DD-RSH-CAM run on colquiriite lithium calcium hexafluoroaluminate finished: calculated band gap = 14.8 eV; vs experiment: optical gap = 11.07 eV (VUV absorption edge at 112 nm)